wurtzite GaN, biaxially strained by +4.5% in the (0001) plane by PBEsol => volume 12.1 Å³ per atom [experiment: unstrained GaN (P63mc): volume 11.52 Å³/atom (diffraction)]
tetragonal Sr2ZrNbO6 (space group P4/mmm), relaxed from P4/mmm by r2SCAN => volume 13.7 Å³ per atom
LaVO2S (space group P4/mmm), at 4 GPa by PBEsol => volume 13.7 Å³ per atom
rhombohedral ScVC2 (space group R-3m), biaxially strained by -1.2% in the (10-10) plane by PET-OMat-S (machine-learned potential) => volume 10.4 Å³ per atom
hexagonal LaCl3 by PBE => volume 27.4 Å³ per atom
monoclinic SnWO5 (space group Cc), external pressure of 2 GPa by r2SCAN => volume 11.8 Å³ per atom
tetragonal Pb4SnSe5 (space group I4/mmm) by PET-OMAD-S (machine-learned potential) => volume 28.0 Å³ per atom
orthorhombic GaAl2N3 (space group C222), external pressure of 5 GPa by PET-OMat-S+D3(BJ) (machine-learned potential) => volume 10.5 Å³ per atom
W4CoP (space group P4/mcc) by PBE => volume 14.2 Å³ per atom
Sn5Si3 (space group P-43m) by PBE => volume 30.0 Å³ per atom
trigonal GaSbCl (space group P-3m1) by vdW-DF-C09 => volume 24.6 Å³ per atom
trigonal Te by r2SCAN (remark: doubtful: it relaxed to a cell whose proportions differ from the given one's by over 8%) => volume 36.4 Å³ per atom [experiment: volume 33.94 Å³/atom (diffraction)]
trigonal Si3C2Ge (space group P3m1), external pressure of 5 GPa by MACE-MPA-0 (machine-learned potential) => volume 12.8 Å³ per atom
trigonal W2Mo2Se7Te (space group P3m1), biaxially strained by +2% in the (0001) plane by GFN1-xTB (tight binding) => volume 19.8 Å³ per atom
ZnSnSb2 (space group P-4m2) by PET-OMat-S (machine-learned potential) => volume 32.8 Å³ per atom
rhombohedral Zn7Se2Te5 (space group R3m), biaxially strained by -2.4% in the (0001) plane by PET-OMat-S (machine-learned potential) => volume 26.9 Å³ per atom
NbBGe2 (space group P3m1) by PET-OMat-S (machine-learned potential) => volume 17.4 Å³ per atom
rhombohedral Cd2Zn3S3Te2 (space group R3m), biaxially strained by -1% in the (11-20) plane by Stillinger-Weber (force field) => volume 24.7 Å³ per atom
hexagonal NbWTe4 (space group P-6m2) by optB88-vdW => volume 28.0 Å³ per atom
triclinic Pd3PtSe4S4 (space group P-1), biaxially strained by -1.5% in the (001) plane by PBEsol => volume 20.6 Å³ per atom
tetragonal IrRh (space group P4/mmm), biaxially strained by -1.5% in the (001) plane by PBE => volume 14.0 Å³ per atom
orthorhombic Sb2TiAlO6 (space group Pmm2), external pressure of 2.5 GPa by PBEsol => volume 11.8 Å³ per atom
orthorhombic WNbO4 (space group Cmmm), -1.5% [010] uniaxial strain by LDA => volume 11.2 Å³ per atom
Ru3Pt (space group Pmm2), +1.6% uniaxial strain along [010] by PBEsol => volume 13.8 Å³ per atom